DFT results

crystal & symmetry & system & measured & method & remark & volume [A^3/atom] \\
\hline
Li$_{2}$SbBiO$_{6}$ & R3 & - & - & DFT (PBEsol) & - & 11.9 \\
CuZr & Cm & +1.5% biaxial strain in the (001) plane & - & MACE-MPA-0 (machine-learned potential) & - & 18.0 \\
matlockite (PbFCl) & - & - & volume 20.31 Å³/atom (diffraction) & PET-MAD-S 1.6 (machine-learned potential) & - & 20.5 \\
AlBCSe & P3m1 & - & - & rev-vdW-DF2 & - & 12.6 \\
CdZnMn$_{4}$O$_{8}$ & F222 & (001) biaxial strain, ε = -1.5% & - & MACE-MPA-0 (machine-learned potential) & doubtful & 12.0 \\
TiCoNi$_{2}$Al$_{2}$ & Amm2 & under uniaxial strain of +0.8% in the [010] direction & - & DFT (r2SCAN) & - & 12.4 \\
Zn$_{3}$InGaO$_{6}$ & R3m & - & - & MACE-MPA-0+D3(BJ) (machine-learned potential) & - & 12.1 \\
BaDyMn$_{2}$O$_{6}$ & Cmmm & - & - & PBE+U & - & 12.0 \\
Pd$_{3}$Ru$_{2}$PtSi$_{3}$ & Amm2 & (001) biaxial strain, ε = -1% & - & MACE-MPA-0 (machine-learned potential) & - & 14.1 \\
vacancy-ordered double perovskite Cs$_{2}$SnI$_{6}$ & - & (110) biaxial strain, ε = -0.5% & unstrained Cs2SnI6 (Fm-3m): volume 43.67 Å³/atom (293 K, diffraction) & MACE-MPA-0 (machine-learned potential) & - & 48.0 \\
cubic ScN & - & - & volume 11.46 Å³/atom (diffraction) & PET-OMAD-S (machine-learned potential) & - & 11.1 \\
Ca$_{2}$ZrSnO$_{6}$ & Amm2 & - & - & MACE-MPA-0 (machine-learned potential) & - & 15.1 \\